Computed values

Crystal	Space group	System	Functional	Remark	Mean atomic volume [Å³/atom]	experimental value
CaGdPtSi3 (calcium gadolinium platinum silicide)	Fmmm	-	PBE+U	-	20.3	-
alpha-Ti	P63/mmc	-	DFT (PBEsol)	-	16.6	volume 17.66 Å³/atom (diffraction)
Hg6S2SeTe3	Cm	-	Stillinger-Weber (force field)	-	29.6	-
FeSb2 (iron antimonide)	I4/mcm	-	DFT (PBEsol)	not the ground state	19.0	FeSb2 (Pnnm): volume 20.32 Å³/atom (diffraction)
CuH4BiO4	P2/m	-	PBE+D3(BJ)	-	10.1	-
GaInPSb	R3m	-	LAK	-	28.7	-
Li2Ga2Se3Te	P3m1	-	PBE+D3(BJ)	-	24.9	-
cubic SrF2	Fm-3m	-	r2SCAN meta-GGA	-	16.2	volume 16.26 Å³/atom (diffraction)
AuCuHg2Si2 (gold copper mercury silicide)	F222	-	MACE-MPA-0 (machine-learned potential)	-	18.6	-
W2MoC2Si	Amm2	-	DFT (PBE)	-	12.3	-
Ce3InO (cerium indium oxide)	Pm-3m	-	MACE-MPA-0 (machine-learned potential)	-	24.1	-
Ta5VC6 (tantalum vanadium carbide)	P-3m1	+3% uniaxial strain along [11-20]	PET-OMat-S (machine-learned potential)	-	11.0	-
GeSiCSn	Pmm2	-	DFT (PBEsol)	-	17.9	-
Li-Rh-In compound LiRhIn2	Fm-3m	-	DFT (PBEsol)	-	16.6	-
AlB3N3P	Pmm2	-	PET-OMat-S+D3(BJ) (machine-learned potential)	-	11.0	-
AlB2P3	P3m1	-1% uniaxial strain along [0001]	DFT (PBE)	-	14.4	-
LiGaGe	P63mc	-1% biaxial strain in the (0001) plane	rSCAN	-	16.9	unstrained LiGaGe (P63mc): volume 17.07 Å³/atom (diffraction)
TaNbAsP	Imm2	-0.8% uniaxial strain along [010]	r2SCAN meta-GGA	-	16.6	-
Zr2O3S	Pmm2	+1% biaxial strain in the (001) plane	DFT (PBE)	-	17.1	-
alpha-CuInSe2	-	-	PET-OMat-S (machine-learned potential)	-	25.4	volume 24.29 Å³/atom (diffraction)
MnP-type NiSi	-	+2.4% biaxial strain in the (001) plane	GFN1-xTB (tight binding)	doubtful: it relaxed to a cell whose proportions differ from the given one's by over 8%	14.2	unstrained NiSi (Pnma): volume 12.15 Å³/atom (diffraction)
GeSi7C8	P3m1	-	DFT (PBE)	-	10.7	-
In3Ga2AlP6 (indium gallium aluminum phosphide)	Cm	+0.75% biaxial strain in the (001) plane	DFT-LDA	-	22.4	-
Hf2N2S	P-3m1	-	DFT (PBE)	-	14.5	-